Calculated properties

vdW-DF3-opt2 run on TbN in Fm-3m finished: bulk modulus B = 170 GPa; vs experiment: bulk modulus = 176 GPa (high-pressure X-ray powder diffraction to 43 GPa)
r²SCANh run on mullite-type BiMn2O5 finished: bulk modulus B = 150 GPa; vs experiment: bulk modulus = 138 GPa (synchrotron powder XRD in diamond anvil cell)
vdW-DF-cx, Reuss's bound, as under hydrostatic pressure run on α-BiB3O6 in C2 finished: bulk modulus B = 18 GPa; vs experiment: bulk modulus = 38 GPa (high-pressure powder XRD)
OFR2 run on delta-Ni2Si finished: bulk modulus B = 215 GPa; vs experiment: bulk modulus = 147 GPa (Pbnm, third-order Birch-Murnaghan fit to 75 GPa, X-ray diffraction)